Calculated properties

At the r²SCAN level, a neutral N-site vacancy in trigonal In₃NAsSb [P3m1, no. 156] (24-atom cell, from the pure elements) (remark: doubtful: it includes the strain energy of another functional's geometry) shows a formation energy E_f of -0.6 eV. At the BLYP level, rutile VO₂ (100) [P4₂/mnm, no. 136] (11.4 Å film) (remark: doubtful) shows a theoretical Eg of 0.0 eV. When bulk VO2 (phase not stated) is measured, the band gap is 0.6 eV (insulating phase). At the GGA-PBEsol level, hexagonal AuAg₃ (0001) [P6₃/mmc, no. 194] (7.1 Å film) shows a ⟨dNN⟩ of 2.862 angstrom, a geometric slab thickness excluding atomic radii of 4.702 angstrom and a smallest interatomic separation of 2.852 angstrom. At the GGA-PBE level, N substituting for O (next to 4 Zn) in MgZn2O3 [P21] (1 in 12) shows a length of lattice vector a of 3.287 angstrom, a unit-cell parameter b of 5.253 angstrom, a unit cell dimension c of 8.715 angstrom, an average distance from the impurity site to the 4 nearest atoms of 1.970 angstrom and a lattice volume change on a per-atom basis of -0.055 %. At the LAK level, a neutral Li-site vacancy in orthorhombic Li₂SiO₃ [Cmc2₁, no. 36] (48-atom cell) shows a net spin magnetisation per cell of 1 μB and a largest on-site spin moment of 0.206 μB. According to HSE06@PBE, CuPt-ordered Ga₂PAs has a theoretical widest gap in the density of states around EF of 1.472 eV and a theoretical energy of the lowest unoccupied state relative to the highest occupied state of 1.472 eV. Experimentally, Ga2PAs (alloy, F-43m) has a band gap of 2.0 eV (300 K). At the LDA level, the (110) surface of Heusler VMn2Al [Fm-3m] (4.1 Å film) (remark: doubtful: it includes the strain energy of another functional's geometry) shows an E_surf of 2.9 J/m2. At the PBE+D3(BJ) level, a sheet of orthorhombic TbLaTe₆ [Amm2, no. 38] (2 layers) (remark: not the ground state) shows a ⟨dNN⟩ of 3.135 angstrom, a geometric thickness (center to center of the outermost atoms) of 22.05 angstrom and an avg. interlayer spacing of 12.80 angstrom. According to PET-OMAD-S (machine-learned potential), alpha-ThSi2-type LaSi₂ (100) (6.4 Å film) has an E_surf of 0.8 J/m2. According to optB88-vdW, trigonal Hf₂ZrCN₂ (101̄0) [P3̄m1, no. 164] (5.6 Å film) has a N(E) within ~0.2 eV of EF of 0.502 states/eV per atom. According to GGA-PBEsol, rhombohedral In₄P₃As [R3m, no. 160] has a length of lattice vector a of 4.195 angstrom and a unit cell dimension c of 41.08 angstrom. According to LAK, orthorhombic Cr₂MoWN₄ [Fmm2, no. 42] (remark: doubtful: it includes the strain energy of another functional's geometry) has an enthalpy of formation of -0.2 eV atom⁻¹. At the GGA-PBE level, P substituting for Si (next to 2 C) in Si3C [P-4m2] (1 in 24) shows a N(E) within ~0.4 eV of EF of 0.117 states/eV per atom. At the r²SCAN level, FeSi-type PtAl (001) (7.4 Å film) shows a N(E) within ~0.2 eV of EF of 0.297 states/eV per atom. According to LDA, a Si substitutional on As in CuAu-ordered GaAlAs₂ [P4̄m2, no. 115] (1 in 16) has a length of lattice vector a of 3.974 angstrom, a unit cell dimension c of 5.612 angstrom, an average distance from the impurity site to the 4 nearest atoms of 2.384 angstrom and a lattice volume change on a per-atom basis of -0.006 %. At the HSE06@PBE level, the (100) surface of rutile SnO2 [P42/mnm] (11.9 Å film) shows a theoretical Eg of 3.0 eV. Experiment gives bulk SnO2 (rutile, P42/mnm) a band gap of 3.8 eV (powder, UV-vis-NIR diffuse reflectance).